Calculated properties

[EV93] Rb2VF4 (space group I4/mmm, no. 139), -1% biaxial strain in the (001) plane: max. atomic spin moment ms = 2.689 μB
[r2SCAN+SOC] Nb11Os (space group Immm, no. 71), at 3 GPa: cell volume per atom = 17.3 Å3/atom
[PET-MAD-S 1.6 (machine-learned potential)] Rb2AcYS4 (space group P2/m, no. 10): formation energy from the elements = -2.17 eV per atom
[GAM] NaIrSe2 (space group P-3m1, no. 164): directionally averaged hole effective mass (harmonic mean) = 1.094 m0, Hill shear modulus = 28.93 GPa, Hill-averaged Young's modulus = 73.31 GPa, second-order elastic constant C11 = 126.2 GPa, second-order elastic constant C12 = 37.09 GPa
[DFT-PBEsol] AgCNTe (space group Pnnm): lowest zone-center optical phonon frequency (negative if imaginary) = 12.85 cm⁻¹
[DFT-PBEsol] SrGaAlS4 (space group P4/nbm): second-order elastic constant C33 = 118.2 GPa, second-order elastic constant C44 = 21.52 GPa, max. Γ phonon freq. (computed cell) = 461.2 cm⁻¹, Poisson's ratio from the Hill-averaged bulk and shear moduli = 0.246, aggregate compressional wave velocity VP = 4.655 km/s, speed of sound (shear waves, polycrystal) = 2.702 km/s
[DFT-r2SCAN] α-cadmium(II) sulfate, at 8 GPa: unit-cell parameter a = 6.510 angstrom, unit-cell parameter b = 4.527 angstrom, unit-cell edge length c = 4.577 angstrom, density = 5.133 g/cm^3, mean nearest-neighbour (NN) spacing = 1.591 angstrom, distance from sulfur to the closest atom in its first coordination shell = 1.467 angstrom; vs observed: CdSO4 (Pmn21): a = 6.558, b = 4.698, c = 4.719 Å (diffraction, on the paper's own axes); CdSO4 (Pmn21) at ambient pressure: density 4.691 g/cm³ (given as specific gravity)
[DFT-r2SCAN] La3CuGeSe7 (space group P63, no. 173): cell volume per atom = 26.0 Å3/atom; vs observed: volume 25.46 Å³/atom (diffraction)